Computed values

Compound & Symmetry & System & Functional & Remark & Result & observed \\
\hline
trigonal La2Y2Lu2O9 & P-3m1, no. 164 & Sc(Y), 1-in-6 replacement & DD-RSH-CAM & - & computed widest band gap in the vicinity of the Fermi level 6.558 eV; computed E_gap (HOMO-LUMO) 6.558 eV & - \\
cubic Sn6SiO8 & F-43m, no. 216 & Ge(Sn), Ge doping level: 16.7% & AM05 & - & computed widest band gap in the vicinity of the Fermi level 1.565 eV; computed E_gap (HOMO-LUMO) 1.565 eV & - \\
Se2S & P21 & - & PBE0 & - & computed widest band gap in the vicinity of the Fermi level 2.911 eV; computed E_gap (HOMO-LUMO) 2.911 eV & - \\
monoclinic K2SnSeTe & P2_1/m, no. 11 & Bi(Te), Bi doping level: 12.5% & hybrid DFT (HSE06) & - & computed widest band gap in the vicinity of the Fermi level 1.036 eV; computed E_gap (HOMO-LUMO) 0.000 eV & - \\
ZrTiPt2Si2 & P-4m2 & neutral Si vacancy (site 2 of 2), 48-atom cell & DFT (PBEsol) & - & computed widest band gap in the vicinity of the Fermi level 0.316 eV; computed E_gap (HOMO-LUMO) 0.108 eV & - \\
rhombohedral HgZn4SSe4 & R3m, no. 160 & As(Se) (site 1 of 4), 1-in-12 replacement & hybrid DFT (HSE06) & doubtful: the k-mesh, or the interpolation on it, may be too coarse & computed widest band gap in the vicinity of the Fermi level 1.155 eV & - \\
monoclinic YSc4In2N7 & C2/m, no. 12 & Lu(Sc) (site 1 of 2), Lu doping level: 8.33% & DD-r2SCANH & - & computed widest band gap in the vicinity of the Fermi level 2.025 eV; computed E_gap (HOMO-LUMO) 2.025 eV & - \\
MgZnSe2 & P1 & - & LC-ωPBE & - & computed widest band gap in the vicinity of the Fermi level 7.620 eV; computed E_gap (HOMO-LUMO) 7.620 eV & - \\
β-lithium orthotantalate & - & - & hybrid DFT (HSE06) & - & computed widest band gap in the vicinity of the Fermi level 6.202 eV; computed E_gap (HOMO-LUMO) 6.202 eV & smallest direct gap 4.85 eV (diffuse reflectance) \\
cubic PbZn3S4 & P-43m, no. 215 & Sb(Pb), 1-in-4 replacement & DFT (LDA) & - & computed widest band gap in the vicinity of the Fermi level 0.583 eV; computed E_gap (HOMO-LUMO) 0.000 eV & - \\
delafossite cuprous aluminate & R-3m, no. 166 & Pd(Al), 1-in-13 replacement & hybrid DFT (HSE06) & doubtful & computed widest band gap in the vicinity of the Fermi level 1.270 eV & - \\
monoclinic OsSbTe & P2_1/c, no. 14 & Ir(Os), 1-in-16 replacement & DFT (r2SCAN) & - & computed widest band gap in the vicinity of the Fermi level 0.584 eV; computed E_gap (HOMO-LUMO) 0.000 eV & - \\
monoclinic MgCdZnS3 & C2, no. 5 & Hg(Cd), 1-in-5 replacement & hybrid DFT (HSE06) & - & computed widest band gap in the vicinity of the Fermi level 2.892 eV; computed E_gap (HOMO-LUMO) 2.892 eV & - \\
ilmenite zinc metastannate & - & Cr(Sn), 1-in-8 replacement & r2SCAN0 & - & computed widest band gap in the vicinity of the Fermi level 3.688 eV; computed E_gap (HOMO-LUMO) 3.688 eV; net spin magnetic moment per cell 2 μB; maximum atom-resolved spin moment 1.812 μB & undoped ZnSnO3 (R-3): optical gap 3.7 eV (at an unstated temperature, by optical absorption) \\
dolomite-type MnB2SnO6 & - & Ga(B), 1-in-8 replacement & DFT (r2SCAN) & - & computed widest band gap in the vicinity of the Fermi level 1.803 eV; computed E_gap (HOMO-LUMO) 1.803 eV & - \\
Th2S2SeH2 & - & Bi substituting for Se in a sheet, 1 in 4 & HSE12 & doubtful: differences from other cells or methods may come from unequal k-meshes, smearings or other settings & computed widest band gap in the vicinity of the Fermi level 2.318 eV; computed E_gap (HOMO-LUMO) 0.646 eV & - \\
cubic barium tin oxide & Pm-3m, no. 221 & B(Sn), 1-in-8 replacement & hybrid DFT (HSE06) & - & computed widest band gap in the vicinity of the Fermi level 2.067 eV; computed E_gap (HOMO-LUMO) 0.000 eV; net spin magnetic moment per cell 1 μB; maximum atom-resolved spin moment 0.226 μB & undoped BaSnO3 (perovskite, Pm-3m): band gap 3.1 eV \\
monoclinic CsGaSe2 & C2/c, no. 15 & - & SOGGA11 & - & computed widest band gap in the vicinity of the Fermi level 3.212 eV; computed E_gap (HOMO-LUMO) 3.212 eV & - \\
MgCd6S3Te4 & R3m & neutral Cd vacancy (site 3 of 6), 42-atom cell & hybrid DFT (HSE06) & doubtful: the moment doesn't fit the electron count, so bands are partly filled on this k-mesh & computed widest band gap in the vicinity of the Fermi level 0.446 eV; computed E_gap (HOMO-LUMO) 0.000 eV; net spin magnetic moment per cell 1 μB; maximum atom-resolved spin moment 0.145 μB & - \\
SrMoF6 & P312 & Ba substituting for Sr, 1 in 6 & hybrid DFT (HSE06) & doubtful & computed widest band gap in the vicinity of the Fermi level 2.317 eV & - \\
ZrS & I41md & - & hybrid DFT (HSE06) & - & computed widest band gap in the vicinity of the Fermi level 0.343 eV; computed E_gap (HOMO-LUMO) 0.343 eV & ZrS (NaCl type, Fm-3m): band gap 0 eV (a metal, no gap) \\
h-lithium manganese borate & - & neutral V(O) (site 1 of 3), 36-atom supercell & HSE12s & not the ground state & computed widest band gap in the vicinity of the Fermi level 2.992 eV; computed E_gap (HOMO-LUMO) 2.992 eV; net spin magnetic moment per cell 30 μB; maximum atom-resolved spin moment 4.403 μB & - \\
CuP2O4H4 & P21/c & neutral O vacancy (site 2 of 2), 44-atom cell & HISS & doubtful & computed widest band gap in the vicinity of the Fermi level 3.935 eV & - \\
NaHSe & Ama2 & As substituting for Se, 1 in 16 & M08-SO & - & computed widest band gap in the vicinity of the Fermi level 3.947 eV; computed E_gap (HOMO-LUMO) 3.947 eV; net spin magnetic moment per cell 1 μB; maximum atom-resolved spin moment 0.396 μB & - \\